First-principles data

[SevenNet-l3i5 (machine-learned potential)] CsCl-type plutonium monotelluride: volume = 27.6 Å³ per atom [lab value: PuTe (Fm-3m): volume 29.55 Å³/atom (diffraction)]